DFT results

Q: What does revTPSS give for ScZnAlO<sub>4</sub> [#160] (-1% (0001) biaxial strain)?
A: The computed energy gap is 3.22 eV.

Q: What does GLLB-SC give for β-GaAlO<sub>3</sub> (+1.6% [100] uniaxial strain, lateral dimensions fixed)?
A: The computed energy gap is 5.97 eV.
In experiments on GaAlO3 (alloy, R-3c), the band gap is 6.45 eV (film, XPS energy-loss onset).

Q: What does PW91 give for Pt<sub>2</sub>NiCu<sub>9</sub> [#123]?
A: The computed energy gap is 0.00 eV.

Q: What does PW91 give for BaSrZr<sub>2</sub>O<sub>6</sub> [#42] (remark: doubtful: the cells may differ in a second way, such as a distortion that only some of them made, so their differences needn't come from the stated change)?
A: The computed energy gap is 3.51 eV.

Q: What does DFT (LDA) give for Ir3Ni2Ge2Si3 [Cmmm] (on the lattice of Co3Ni2Ge2Si3)?
A: The computed energy gap is 0.00 eV.

Task: estimate the mBJ result for Al<sub>3</sub>InN<sub>4</sub> [#8].
Answer: computed energy gap 3.21 eV

Q: What does LAK give for Co<sub>3</sub>Ni<sub>2</sub>Si<sub>10</sub> [#139]?
A: The computed energy gap is 0.00 eV.

Q: What does WC give for LaLuAl2O6 [I-42m]?
A: The computed energy gap is 3.81 eV.